Calculated properties

Calculations on monoclinic CaI4Sr (P2/m, No. 10) with rVV10 yield a volume per atom of 42.4 Å³ per atom.

With PET-OMAD-S (machine-learned potential), we obtain for chalcopyrite BCuS2 (under biaxial strain of +0.75% in the (100) plane) a volume per atom of 13.9 Å³ per atom.

With optB88-vdW, we obtain for tetragonal Na2RbSe4Ta (I-42m, No. 121) (P = 2 GPa) a volume per atom of 29.2 Å³ per atom.

Calculations on hexagonal BiCuIn (P63mc, No. 186) with PET-OMat-S (machine-learned potential) yield a volume per atom of 24.8 Å³ per atom.

With SCAN, we obtain for B8 AlAs (under biaxial strain of -1.2% in the (0001) plane) a volume per atom of 17.8 Å³ per atom. In experiments on unstrained AlAs (F-43m), the volume is 22.67 Å³/atom (diffraction).

With r2SCAN, we obtain for tetragonal CaCu2Se4Si (I-42m, No. 121) a volume per atom of 23.1 Å³ per atom.

With r2SCAN0, we obtain for HfZrIr2As2 (P-4m2) a volume per atom of 18.7 Å³ per atom.

Calculations on monoclinic HgMgSe4Te2Zn4 (Cm, No. 8) with PBEsol yield a volume per atom of 25.8 Å³ per atom.

With MACE-MPA-0 (machine-learned potential), we obtain for orthorhombic AsBi3Ga3In (Amm2, No. 38) a volume per atom of 31.9 Å³ per atom.

With optB86b-vdW, we obtain for IrNi (P4/mmm) a volume per atom of 12.6 Å³ per atom.

With r2SCAN, we obtain for tetragonal Ga2Se3 (I41md, No. 109) (under biaxial strain of +1.2% in the (001) plane) a volume per atom of 28.7 Å³ per atom. When unstrained Ga2Se3 (Cc) is measured, the volume is 24.56 Å³/atom (diffraction).

Calculations on tetragonal Br2Li4O (I4/mmm, No. 139) with PET-MAD-S 1.6 (machine-learned potential) yield a volume per atom of 15.1 Å³ per atom.

Calculations on orthorhombic ClSeY (Pmmn, No. 59) with rVV10 yield a volume per atom of 28.9 Å³ per atom.

Calculations on rhombohedral AlFe4Pb2V (R-3m, No. 166) with PBEsol yield a volume per atom of 13.5 Å³ per atom.

With r2SCAN, we obtain for tetragonal PdPtRh8 (P4/m, No. 83) a volume per atom of 14.0 Å³ per atom.

With r2SCAN, we obtain for orthorhombic GaSc3Si2 (Immm, No. 71) a volume per atom of 18.6 Å³ per atom.

With r2SCAN, we obtain for tetragonal Cl4Cs2Mg (I4/mmm, No. 139) a volume per atom of 31.4 Å³ per atom. Measurements on Cl4Cs2Mg (Pnma) find a volume of 34.72 Å³/atom (diffraction).

With HSE12, we obtain for tetragonal Cl5Fr2OW (I4mm, No. 107) (under biaxial strain of +1% in the (001) plane) a volume per atom of 32.9 Å³ per atom.

With PBEsol, we obtain for LaHTe2 (P21/m) a volume per atom of 28.8 Å³ per atom.

With r2SCAN, we obtain for MoAg (Amm2) a volume per atom of 16.6 Å³ per atom.

With PBEsol, we obtain for CsGaTe2 (P42/m) a volume per atom of 51.7 Å³ per atom. Experiment gives CsGaTe2 (C2/c) a volume of 38.40 Å³/atom (diffraction).

With r2SCAN+D3(BJ), we obtain for W4S5Se3 (P3m1) (at 1 GPa) a volume per atom of 18.5 Å³ per atom.

Calculations on Ca2Mg3Pd2 (C2/m) (-1% biaxial strain in the (001) plane) with PET-OMat-S (machine-learned potential) yield a volume per atom of 23.0 Å³ per atom.

With r2SCAN+rVV10, we obtain for CdTiTeO6 (P312) a volume per atom of 12.2 Å³ per atom.

Calculations on orthorhombic CN2Nb3 (Amm2, No. 38) with optB86b-vdW yield a volume per atom of 11.9 Å³ per atom.

Calculations on orthorhombic AuZnZr2 (Cmmm, No. 65) with MS-PBEl yield a volume per atom of 18.9 Å³ per atom.

With HSE06, we obtain for orthorhombic CSi (Imm2, No. 44) (P = 8 GPa) a volume per atom of 10.8 Å³ per atom. Experimentally, CSi (R3m) at ambient pressure has a volume of 10.33 Å³/atom (diffraction).

Calculations on Y2BC3 (Imm2) with MACE-MPA-0 (machine-learned potential) yield a volume per atom of 10.2 Å³ per atom.

Calculations on CdAl2Se4 (P-42m) with r2SCAN yield a volume per atom of 25.9 Å³ per atom. When CdAl2Se4 (I-4) is measured, the volume is 25.20 Å³/atom (diffraction).

Calculations on tetragonal Ni4W (I4/m, No. 87) (-1.2% uniaxial strain parallel to [110]) with PBEsol yield a volume per atom of 11.2 Å³ per atom. When unstrained Ni4W (I4/m) is measured, the volume is 11.67 Å³/atom (diffraction).

With SevenNet-l3i5+D3(BJ) (machine-learned potential), we obtain for monoclinic KO2PdRb (C2/m, No. 12) a volume per atom of 17.3 Å³ per atom.

With EAM (force field), we obtain for orthorhombic CuPt2W (Cmmm, No. 65) a volume per atom of 14.7 Å³ per atom.